Computed values

With LAK, we obtain for Al3GaO6 (space group R3) a calculated E_gap of 5.99 eV. As measured, Al3GaO6 (alloy, R-3c) has a band gap of 7.88 eV (film, XPS energy-loss onset).

With revTPSS, we obtain for the (100) surface of HfSiSe (space group P4/nmm) (9.0 Å film) a calculated E_gap of 0.00 eV.

Calculations on aluminum indium oxide (Al₃InO₆) (space group Cm) with HSE06@PBE yield a calculated E_gap of 4.79 eV.

With HSE06@PBE, we obtain for the (1 1 0) facet of cubic BP (film thickness 11.2 Å) a calculated E_gap of 1.00 eV. When bulk BP (F-43m) is measured, the band gap is 2.1 eV.

With GGA-PBE, we obtain for the (0 1 0) facet of alpha-CdP₂ (film thickness 5.5 Å) a calculated E_gap of 0.87 eV. In the lab, bulk CdP2 (phase not stated) shows a band gap of 2.02 eV.

With HSEsol, we obtain for calcium cadmium iodide (CaCdI₄) (space group P2/m) a calculated E_gap of 3.18 eV.

Calculations on the (0 1 0) facet of hafnium niobium carbide (Hf₅NbC₆) (space group C2/m) (film thickness 9.8 Å) with PW91 yield a calculated E_gap of 0.00 eV.

With GGA-PBEsol, we obtain for chromium iron boride (CrFeB₂) (space group Pmc2₁) a calculated E_gap of 0.00 eV.

Calculations on the (1 0 1) facet of matlockite-type LaOCl (film thickness 14.2 Å) with HSE06+D3(BJ)-ATM yield a calculated E_gap of 5.53 eV.

With r²SCAN, we obtain for AlGa₂BAs₄ (space group P3m1) (remark: doubtful: the gap is so narrow that the bands may be crossed or inverted) a calculated E_gap of 0.14 eV.

With GGA-PBE, we obtain for lead tin telluride (PbSn₄Te₅) (space group I4/mmm) a calculated E_gap of 0.15 eV.

Calculations on rhombohedral CrCl₃ (space group R-3) with HSE yield a calculated E_gap of 3.86 eV. In the lab, it shows an optical gap of 1.76 eV (single crystal, low-temperature absorbance).

Calculations on InAl2As3 (space group I-4m2) with HSE06@PBE yield a calculated E_gap of 1.77 eV.

With HSE06@PBE, we obtain for a nanosheet of ZrSSe (space group P3m1) (number of layers: 3) a calculated E_gap of 1.34 eV. As measured, ZrSSe (P-3m1) has a band gap of 1.46 eV (single crystal, n-type, approximate).

With HSE, we obtain for the (110) surface of ScAlN2 (space group P4/mmm) (6.5 Å film) a calculated E_gap of 2.25 eV.

Calculations on InGaSe2 (space group P63mc) with r2SCAN+D3(BJ) yield a calculated E_gap of 0.83 eV.

Calculations on tetragonal NbNaO₃ (space group P4/mbm) with PBE0@PBE yield a calculated E_gap of 4.24 eV. In the lab, NbNaO3 (Pbcm) shows a band gap of 3.26 eV.

With PBE+D3(BJ), we obtain for the (1 1 0) facet of c-BAs (film thickness 20.4 Å) a calculated E_gap of 0.39 eV. When BAs (cubic, F-43m) is measured, the band gap is 2.1 eV (single crystal, (110) face, approximate, interior of cleaved surface, p-type, possible tip-induced band bending, scanning tunnelling spectroscopy).

Calculations on the (11-20) facet of Cd₂PCl (space group P3m1) (film thickness 6.4 Å) with HSE03 yield a calculated E_gap of 1.72 eV.

With HSE06@PBE, we obtain for SnMg₂GeO₄ (space group Pm) a calculated E_gap of 2.60 eV.

Calculations on the (0 0 1) facet of rhenium silicide (ReSi) (space group P2₁3) (film thickness 9.5 Å) with GGA-PBE yield a calculated E_gap of 0.00 eV. As measured, bulk ReSi (FeSi type, P213) has a band gap of 0 eV (a metal, no gap).

Calculations on defect chalcopyrite Ga₂ZnTe₄ (space group I-4) with HSE06@PBE yield a calculated E_gap of 1.67 eV. Measurements on Ga2ZnTe4 (I-4) find a band gap of 1.35 eV (defect chalcopyrite, 298 K, structure uncertain).

With r2SCAN+D3(BJ), we obtain for a nanosheet of MoTe₄Br (space group P-1) (number of layers: 2) a calculated E_gap of 1.17 eV.

Calculations on Fe₂CuNi intermetallic (space group P4/mmm) with GGA-PBE yield a calculated E_gap of 0.00 eV.

With vdW-DF2, we obtain for Ti₄N₄Cl₃Br (space group Fmm2) a calculated E_gap of 0.69 eV.

With r2SCAN+D4, we obtain for the (11-20) facet of indium aluminum nitride (InAlN₂) (space group R-3m) (film thickness 4.6 Å) a calculated E_gap of 0.00 eV. In experiments on Al0.5In0.5N (alloy, wurtzite, P63mc), the optical gap is 2.56 eV (film, sputtered on sapphire, degenerate n-type 10^20-10^21 cm-3, Burstein-Moss shifted).

Calculations on ZnO (space group F-43m) with GGA-PBE yield a calculated E_gap of 0.62 eV. Experimentally, ZnO (F-43m) has a band gap of 3.27 eV (zinc blende).

With PBE0@PBE, we obtain for GeSiO₄ (space group C222₁) a calculated E_gap of 7.18 eV.

With r²SCAN, we obtain for the (1 0 0) facet of monoclinic ZrO₂ (film thickness 10.1 Å) a calculated E_gap of 4.01 eV. Experiment gives bulk ZrO2 (P21/c) a band gap of 5.5 eV.

Calculations on AgSrSF (space group P4/nmm) with PBEsol+D3(BJ) yield a calculated E_gap of 1.16 eV.

With LDA, we obtain for the (1 0 0) facet of Pb₅Se₃Te₂ (space group C2/m) (film thickness 12.7 Å) a calculated E_gap of 0.88 eV.

Calculations on a sheet of 3R-MoS2 (space group R3m) (4 layers) with LDA yield a calculated E_gap of 0.86 eV.